With GGA-PBEsol, we obtain for 2H-SiC (P63mc) (at 15 GPa) (remark: without LO-TO splitting) a highest zone-center phonon of 888 cm⁻¹. Measurements on SiC (3-layer polytype, F-43m) at ambient pressure find a highest zone-centre phonon of 795 cm⁻¹ (Raman).